Simulation summary

crystal, symmetry, case, theory, result, experiment
Sr, Fm-3m, -, GGA-PBEsol, Voigt–Reuss–Hill shear modulus 6.55 GPa; Young's modulus (Voigt–Reuss–Hill average) 16.74 GPa; elastic stiffness constant C11 15.85 GPa; elastic stiffness constant C12 10.91 GPa; elastic stiffness constant C44 12.29 GPa; Voigt-Reuss-Hill Poisson ratio ν_VRH 0.278, "shear modulus = 6.03 GPa (α (A1), 298 K), Young's modulus = 15.6 GPa, C11 = 14.7 GPa (single crystal, 298 K), C12 = 12.04 GPa (from measured phonon spectra), C44 = 9.9 GPa (from measured phonon spectra), Poisson's ratio = 0.284"
tetragonal Cd2HgSeTe2, I-4m2, -, PET-OMat-S (machine-learned potential), Voigt–Reuss–Hill shear modulus 14.17 GPa; Young's modulus (Voigt–Reuss–Hill average) 37.70 GPa; elastic stiffness constant C11 60.60 GPa; elastic stiffness constant C12 19.80 GPa; elastic stiffness constant C13 31.50 GPa; elastic stiffness constant C33 45.74 GPa, -
CsCl-type RhAl, -, -, GGA-PBEsol, Voigt–Reuss–Hill shear modulus 104.5 GPa; Young's modulus (Voigt–Reuss–Hill average) 269.4 GPa; elastic stiffness constant C11 328.8 GPa; elastic stiffness constant C12 154.6 GPa; elastic stiffness constant C44 118.0 GPa; maximum zone-centre vibrational frequency of the computational cell 341.0 cm-1, -
cubic PbF2, -, -, GGA-PBE, Voigt–Reuss–Hill shear modulus 22.91 GPa; Young's modulus (Voigt–Reuss–Hill average) 61.75 GPa; elastic stiffness constant C11 103.3 GPa; elastic stiffness constant C12 49.57 GPa; elastic stiffness constant C44 20.59 GPa, "shear modulus = 22.7 GPa (β), Young's modulus = 60.6 GPa (β), C11 = 88.8 GPa (fluorite, single crystal), C12 = 47.2 GPa (fluorite, single crystal), C44 = 24.54 GPa (cubic, single crystal, 300 K)"
tetragonal Zr2CN, P4/mmm, -, PET-OMAD-S (machine-learned potential), Voigt–Reuss–Hill shear modulus 152.3 GPa; Young's modulus (Voigt–Reuss–Hill average) 374.5 GPa; elastic stiffness constant C11 427.1 GPa; elastic stiffness constant C12 170.5 GPa; elastic stiffness constant C13 94.71 GPa; elastic stiffness constant C33 502.0 GPa, -
trigonal AlB2N2P, P3m1, -, MACE-MPA-0 (machine-learned potential), Voigt–Reuss–Hill shear modulus 74.24 GPa; Young's modulus (Voigt–Reuss–Hill average) 198.9 GPa; elastic stiffness constant C11 275.4 GPa; elastic stiffness constant C12 186.6 GPa; elastic stiffness constant C13 124.5 GPa; elastic stiffness constant C33 457.4 GPa, -
tetragonal B2NAs, P-4m2, (001)-plane biaxial strain: -2%, GGA-PBEsol, Voigt–Reuss–Hill shear modulus 182.9 GPa; Young's modulus (Voigt–Reuss–Hill average) 434.5 GPa; elastic stiffness constant C11 490.3 GPa; elastic stiffness constant C12 73.71 GPa; elastic stiffness constant C13 118.2 GPa; elastic stiffness constant C33 491.6 GPa, -
hexagonal AuAg2Ga, P-6m2, -, GGA-PBEsol, Voigt–Reuss–Hill shear modulus 32.71 GPa; Young's modulus (Voigt–Reuss–Hill average) 90.03 GPa; elastic stiffness constant C11 165.8 GPa; elastic stiffness constant C12 104.1 GPa; elastic stiffness constant C13 92.89 GPa; elastic stiffness constant C33 180.5 GPa, -
hexagonal ordered Si0.5Ge0.5, P-6m2, (10-10)-plane biaxial strain: -3.6%, GGA-PBEsol, Voigt–Reuss–Hill shear modulus 49.67 GPa; Young's modulus (Voigt–Reuss–Hill average) 128.0 GPa; E(ε) − E(0) 34.00 meV atom⁻¹; average of the two in-plane principal stresses (tension taken as positive) -7.300 GPa; Voigt-Reuss-Hill Poisson ratio ν_VRH 0.289; longitudinal acoustic velocity (polycrystalline average) 6.343 km s⁻¹, -
zinc-blende GaAs, F-43m, -, GGA-PBEsol, Voigt–Reuss–Hill shear modulus 43.20 GPa; Young's modulus (Voigt–Reuss–Hill average) 107.3 GPa; elastic stiffness constant C11 109.5 GPa; elastic stiffness constant C12 49.29 GPa; elastic stiffness constant C44 55.06 GPa, "shear modulus = 46.6 GPa, Young's modulus = 117 GPa, C11 = 118.77 GPa (β-ZnS type, single crystal, 298 K), C12 = 56.6 GPa (298 K), C44 = 59.44 GPa (β-ZnS type, single crystal, 298 K)"
hexagonal NiAl3, P-6m2, -, PET-OMAD-S (machine-learned potential), Voigt–Reuss–Hill shear modulus 36.22 GPa; Young's modulus (Voigt–Reuss–Hill average) 97.76 GPa; elastic stiffness constant C11 151.2 GPa; elastic stiffness constant C12 89.70 GPa; elastic stiffness constant C13 71.58 GPa; elastic stiffness constant C33 211.3 GPa, NiAl3 (Pnma): Young's modulus = 143 GPa
cubic ordered Cs0.25K0.75I, Pm-3m, -, PET-OMAD-S (machine-learned potential), Voigt–Reuss–Hill shear modulus 4.95 GPa; Young's modulus (Voigt–Reuss–Hill average) 13.04 GPa; maximum zone-centre vibrational frequency of the computational cell 95.34 cm-1; ΔE_mix vs. Fm-3m KI and Fm-3m CsI 21.30 meV atom⁻¹; Voigt-Reuss-Hill Poisson ratio ν_VRH 0.317; longitudinal acoustic velocity (polycrystalline average) 2.350 km s⁻¹, -
trigonal SrGaSiH, P3m1, -, GGA-PBEsol, Voigt–Reuss–Hill shear modulus 45.53 GPa; Young's modulus (Voigt–Reuss–Hill average) 107.4 GPa; elastic stiffness constant C11 155.4 GPa; elastic stiffness constant C12 36.42 GPa; elastic stiffness constant C13 24.61 GPa, -
delafossite CuInO2, R-3m, at 3 GPa, GGA-PBEsol, Voigt–Reuss–Hill shear modulus 35.94 GPa; Young's modulus (Voigt–Reuss–Hill average) 99.89 GPa; elastic stiffness constant C11 194.8 GPa; elastic stiffness constant C12 90.44 GPa; elastic stiffness constant C13 124.9 GPa, -
tetragonal GaBAs2, P-4m2, (001)-plane biaxial strain: +2.4%, GGA-PBEsol, Voigt–Reuss–Hill shear modulus 63.64 GPa; Young's modulus (Voigt–Reuss–Hill average) 152.8 GPa; elastic stiffness constant C11 167.1 GPa; elastic stiffness constant C12 25.40 GPa; elastic stiffness constant C13 56.21 GPa, -
cubic Sr3MgO4, Pm-3m, -, PBEsol+D3(BJ), "Voigt–Reuss–Hill shear modulus 71.72 GPa; Young's modulus (Voigt–Reuss–Hill average) 176.2 GPa; Voigt-Reuss-Hill Poisson ratio ν_VRH 0.228; longitudinal acoustic velocity (polycrystalline average) 6.513 km s⁻¹; speed of sound (shear waves, polycrystal) 3.864 km s⁻¹; Debye temperature (elastic) 514.6 K", -
tetragonal TaIrCo2, P4/mmm, -, PET-OMAD-S (machine-learned potential), Voigt–Reuss–Hill shear modulus 159.4 GPa; Young's modulus (Voigt–Reuss–Hill average) 402.4 GPa; elastic stiffness constant C11 445.1 GPa; elastic stiffness constant C12 251.6 GPa; elastic stiffness constant C13 184.3 GPa; elastic stiffness constant C33 416.0 GPa, -
KF, Fm-3m, -, LDA, Voigt–Reuss–Hill shear modulus 21.21 GPa; Young's modulus (Voigt–Reuss–Hill average) 54.87 GPa; elastic stiffness constant C11 97.86 GPa; elastic stiffness constant C12 17.44 GPa; elastic stiffness constant C44 13.41 GPa, "shear modulus = 16 GPa, Young's modulus = 41 GPa, C11 = 68.63 GPa (single crystal, 200 K), C12 = 15.2 GPa (cubic, single crystal, 295 K), C44 = 12.8 GPa (rock salt, single crystal)"
hexagonal TiMoN2, P-6m2, -, SevenNet-l3i5 (machine-learned potential), Voigt–Reuss–Hill shear modulus 68.56 GPa; Young's modulus (Voigt–Reuss–Hill average) 191.0 GPa; elastic stiffness constant C11 446.2 GPa; elastic stiffness constant C12 284.9 GPa; elastic stiffness constant C13 218.4 GPa; elastic stiffness constant C33 372.6 GPa, -
tetragonal NbSiC, P4/nmm, -, PET-MAD-S 1.6 (machine-learned potential), Voigt–Reuss–Hill shear modulus 62.15 GPa; Young's modulus (Voigt–Reuss–Hill average) 168.8 GPa; elastic stiffness constant C11 314.5 GPa; elastic stiffness constant C12 169.8 GPa; elastic stiffness constant C13 112.2 GPa; elastic stiffness constant C33 362.1 GPa, -
rock-salt KI, -, -, GGA-PBEsol, Voigt–Reuss–Hill shear modulus 6.25 GPa; Young's modulus (Voigt–Reuss–Hill average) 16.10 GPa; elastic stiffness constant C11 31.12 GPa; elastic stiffness constant C12 3.47 GPa; elastic stiffness constant C44 3.43 GPa, "shear modulus = 5.9 GPa (298 K, Hill average of single-crystal elastic constants, ultrasonic), Young's modulus = 15 GPa (polycrystal, 298 K), C11 = 27 GPa (NaCl type, single crystal), C12 = 4.3 GPa (cubic, single crystal, 298 K), C44 = 3.69 GPa (fcc, single crystal, 300 K, adiabatic, ultrasonic)"
rhombohedral GeTe, -, at 2 GPa, GGA-PBEsol, Voigt–Reuss–Hill shear modulus 40.12 GPa; Young's modulus (Voigt–Reuss–Hill average) 96.91 GPa; elastic stiffness constant C11 121.7 GPa; elastic stiffness constant C12 23.06 GPa; elastic stiffness constant C13 35.46 GPa, "GeTe (R3m) at ambient pressure: shear modulus = 20 GPa (resonant ultrasound spectroscopy at room temperature), Young's modulus = 50.9 GPa (resonant ultrasound spectroscopy at room temperature)"
cubic Be3ZnSe4, P-43m, -, GGA-PBEsol, Voigt–Reuss–Hill shear modulus 44.64 GPa; Young's modulus (Voigt–Reuss–Hill average) 112.0 GPa; maximum zone-centre vibrational frequency of the computational cell 556.0 cm-1; ΔE_mix vs. F-43m ZnSe and F-43m BeSe 23.14 meV atom⁻¹; Voigt-Reuss-Hill Poisson ratio ν_VRH 0.255; longitudinal acoustic velocity (polycrystalline average) 5.397 km s⁻¹, -
half-Heusler LuPdSb, -, -, PET-OMat-S (machine-learned potential), Voigt–Reuss–Hill shear modulus 46.80 GPa; Young's modulus (Voigt–Reuss–Hill average) 120.0 GPa; elastic stiffness constant C11 144.7 GPa; elastic stiffness constant C12 65.46 GPa; elastic stiffness constant C44 52.30 GPa; Voigt-Reuss-Hill Poisson ratio ν_VRH 0.282, -
trigonal ordered Hg0.5Zn0.5Se, P3m1, -, PET-OMAD-S (machine-learned potential), Voigt–Reuss–Hill shear modulus 19.08 GPa; Young's modulus (Voigt–Reuss–Hill average) 51.30 GPa; elastic stiffness constant C11 77.41 GPa; elastic stiffness constant C12 43.50 GPa; elastic stiffness constant C13 38.66 GPa; elastic stiffness constant C33 100.9 GPa, -
tetragonal V3HfCN3, P4mm, -, SevenNet-0 (machine-learned potential), Voigt–Reuss–Hill shear modulus 34.94 GPa; Young's modulus (Voigt–Reuss–Hill average) 100.1 GPa; elastic stiffness constant C11 373.2 GPa; elastic stiffness constant C12 279.7 GPa; elastic stiffness constant C13 166.9 GPa; elastic stiffness constant C33 304.5 GPa, -
Ta3NbRu4Sb4, P-43m, -, PET-OMAD-S (machine-learned potential), Voigt–Reuss–Hill shear modulus 59.12 GPa; Young's modulus (Voigt–Reuss–Hill average) 160.3 GPa; maximum zone-centre vibrational frequency of the computational cell 234.1 cm-1; ΔE_mix vs. F-43m TaRuSb and F-43m NbRuSb -1.244 meV atom⁻¹; Voigt-Reuss-Hill Poisson ratio ν_VRH 0.355; longitudinal acoustic velocity (polycrystalline average) 4.886 km s⁻¹, -
rock-salt SrTe, -, (111)-plane biaxial strain: +3.6%, GGA-PBEsol, Voigt–Reuss–Hill shear modulus 20.05 GPa; Young's modulus (Voigt–Reuss–Hill average) 49.29 GPa; E(ε) − E(0) 15.50 meV atom⁻¹; average of the two in-plane principal stresses (tension taken as positive) 1.863 GPa; Voigt-Reuss-Hill Poisson ratio ν_VRH 0.229, -
ZnTe, -, -, PET-OMAD-S (machine-learned potential), Voigt–Reuss–Hill shear modulus 23.59 GPa; Young's modulus (Voigt–Reuss–Hill average) 61.02 GPa; elastic stiffness constant C11 69.13 GPa; elastic stiffness constant C12 39.12 GPa; elastic stiffness constant C44 31.96 GPa; maximum zone-centre vibrational frequency of the computational cell 184.1 cm-1, "shear modulus = 23.5 GPa, Young's modulus = 61.1 GPa, C11 = 71.34 GPa (cubic, single crystal, 298 K), C12 = 40.8 GPa (zincblende, 298 K), C44 = 30.8 GPa (cubic)"
rhombohedral ordered Ga0.75Al0.25As, R3m, -, PET-OMAD-S (machine-learned potential), "Voigt–Reuss–Hill shear modulus 37.02 GPa; Young's modulus (Voigt–Reuss–Hill average) 93.25 GPa; Voigt-Reuss-Hill Poisson ratio ν_VRH 0.259; hardness (Vickers, empirical estimate) 5.591 GPa; longitudinal acoustic velocity (polycrystalline average) 4.829 km s⁻¹; speed of sound (shear waves, polycrystal) 2.753 km s⁻¹", -
anti-NiAs-type NbN, -, -, PET-MAD-S 1.6 (machine-learned potential), Voigt–Reuss–Hill shear modulus 180.2 GPa; Young's modulus (Voigt–Reuss–Hill average) 431.9 GPa; elastic stiffness constant C11 480.4 GPa; elastic stiffness constant C12 168.6 GPa; elastic stiffness constant C13 64.70 GPa; elastic stiffness constant C33 589.6 GPa, "NbN (hexagonal epsilon, P63/mmc): shear modulus = 201 GPa (ceramic, 300 K, ultrasonic measurements), Young's modulus = 510 GPa (ceramic, 300 K, ultrasonic measurements)"
monoclinic ZrO2, -, -, PET-OMAD-S (machine-learned potential), "Voigt–Reuss–Hill shear modulus 83.12 GPa; Young's modulus (Voigt–Reuss–Hill average) 212.0 GPa; Voigt-Reuss-Hill Poisson ratio ν_VRH 0.276; longitudinal acoustic velocity (polycrystalline average) 6.758 km s⁻¹; speed of sound (shear waves, polycrystal) 3.762 km s⁻¹; Debye temperature (elastic) 550.8 K", "shear modulus = 97 GPa (baddeleyite), Young's modulus = 250 GPa (monoclinic), Poisson's ratio = 0.3 (monoclinic, ceramic); ZrO2 (phase not stated): longitudinal speed of sound = 7020 m/s (ceramic, sample density 5.70 g/cm3), transverse speed of sound = 3660 m/s (ceramic, sample density 5.70 g/cm3)"